- SrCa3Hf4O12 (space group Pm): r²SCAN net magnetization 0.00 μB/atom
- PSe2 (space group P21): r²SCAN's bands fitted to HSE06's (with spin-orbit coupling) band gap used in the calculation (HSE06 with spin-orbit coupling) 1.64 eV
- CrN₂ (space group P6₃/mmc, hexagonal): GW (G0W0@r²SCAN) computed E_gap 0.99 eV
- SmMn₆Sn₄Ge₂ (space group P6/mmm, hexagonal), j: 0.6, double counting: fixed, bands: r2scan, kelvin: 600: r²SCAN+DMFT at 600 K with J = 0.6 eV and a fixed double counting, paramagnetic, with an assumed rate for phonons DMFT-calculated dc resistivity in the PM phase at 600 K 220 μΩ cm, Seebeck coefficient S of the paramagnetic phase at T = 600 K from DMFT -6 uV/K
- MoFeB (space group Pnma, orthorhombic): r²SCAN+DMFT at 600 K with a fixed double counting change in resistivity ρ on lowering the assumed scattering rate from Γ to Γ/10 30 %, paramagnetic DMFT electronic thermal conductivity at 600 K 14.6 W/m·K
- Bi2GeO5 (space group Cmc21): BSE on r²SCAN O K-edge XLD 1.73 Mb, energy of the first O K-edge peak below the conduction band minimum (BSE) -0.8 eV
- UIr2Si2 (space group I4/mmm): r²SCAN ΔH_f -0.98 eV/atom
- NaNd₃Te₄ (space group P6₃/mmc, hexagonal): r²SCAN+rVV10 volume 32.6 Å³ per atom
- Cu₂SiTe₂Se(110) (space group Cmc2₁, orthorhombic): r²SCAN+rVV10 γ_surf 0.43 J/m²
- Sc₄Pt₃Ag (space group R-3m, rhombohedral): r²SCAN volume 18.1 Å³ per atom
- CsHoZnTe3 (space group Cmcm): Boltzmann equation in r²SCAN fraction of the phonon thermal conductivity carried by interband tunneling at 300 K (r2SCAN BTE) 8.03 %, κ_ph anisotropy ratio (max/min, 300 K, r2SCAN-BTE) 4.29, smallest eigenvalue of the κ_L tensor at 300 K (r2SCAN-BTE) 0.35 W/m·K, r2SCAN BTE mode-averaged phonon linewidth normalized by frequency at 300 K 2.61 %, orientation-averaged phonon thermal conductivity at 300 K from r²SCAN Boltzmann transport calculations 0.90 W/m·K, isotropically averaged lattice contribution to the thermal conductivity for a crystallite size of 20 nm at 300 K (DFT, r2SCAN) 0.548 W/m·K
- Ag3ZnIn (space group P-1), (11-1) surface: r²SCAN γ_surf 0.79 J/m²
- ceria (CeO2) (space group Fm-3m): r²SCAN highest principal lattice thermal conductivity (LTC) at 300 K from an r2SCAN phonon BTE calculation 13.95 W/m·K
- Bi₄Ir₆O₁₉ (space group I23, cubic): r²SCAN, for the best-conducting or the mean polarisation (remark: above a zero of ε1 at 0.11 eV that is too damped to count) lowest plasmon excitation energy (polarization-averaged or polarized along the best-conducting direction) 10.07 eV
- BaHg (space group Pm-3m, cubic): r²SCAN Allen-Dynes logarithmic average frequency ω_ln calculated with the r2SCAN functional 6.0 meV, clean-limit London penetration depth (r2SCAN) 48 nm, clean-limit coherence length (r2SCAN) 1775 nm, electron–phonon coupling constant times mean square phonon energy in r2SCAN 23 meV²
- Dy₂Hg₃Sn₃ (space group Pmmm, orthorhombic): r²SCAN bulk modulus 67 GPa
- MnCoSn₄ (space group I4/m, tetragonal): r²SCAN max. atomic moment 3.88 μB, spontaneous magnetization 0.10 T, unsigned degree of spin polarisation at E_F 74 %, magnetic energy difference ΔE = E_other − E_FM (lowest-energy other order) -39 meV per magnetic atom
- Fe₂WO₆ (space group P4₂/mnm, tetragonal), temperature: 300: Boltzmann equation in r²SCAN+U (remark: without scattering by spins) average lattice thermal conductivity at 300 K from the Boltzmann transport equation with r2SCAN+U 7.19 W/m·K, lattice thermal conductivity κ_l along the lowest-conductivity direction, calculated with r²SCAN+U at 300 K 6.74 W/m·K, ratio of the largest to the smallest principal lattice thermal conductivity at 300 K in r2SCAN with a Hubbard U correction 1.1
- Sc₅Te₃ (space group P6₃/mcm, hexagonal): r²SCAN+rVV10 computed E_gap 0.00 eV
- Cu₂Al₂Te₃S (space group C2, monoclinic): r²SCAN aa component of the lattice thermal conductivity tensor at 300 K (BTE with r2SCAN force constants) 7.43 W/m·K, r2SCAN lattice thermal conductivity κ_L in the b direction at 300 K from the phonon Boltzmann equation 6.26 W/m·K, κ_ph ∥ c (300 K, BTE, r2SCAN) 6.87 W/m·K, Λ_50 at 300 K (phonon BTE, r2SCAN) 162.0 nm, direction-averaged phonon thermal conductivity of the isotopically pure crystal at 300 K from the Boltzmann transport equation with r2SCAN 7.02 W/m·K, proportion of heat-carrying phonon scattering due to four-phonon interactions in an r2SCAN BTE calculation at 300 K 12.3 %
- cubic diamond (C): r²SCAN+rVV10 bulk modulus 454 GPa; vs experiment: bulk modulus 435 GPa (diamond)
- BiZn₂VO₆ (space group P-1, triclinic): HSE06 computed smallest direct gap 3.99 eV; vs experiment: band gap 2.4 eV (powder, diffuse reflectance)
- BaYCuSe₃ (space group Cmcm, orthorhombic): HSE06, with r²SCAN's spin-orbit correction computed band gap energy E_g of the photodiode material 1.79 eV
- K₃AlO₃(22-1) (space group C2/m, monoclinic): r²SCAN γ_surf 0.50 J/m²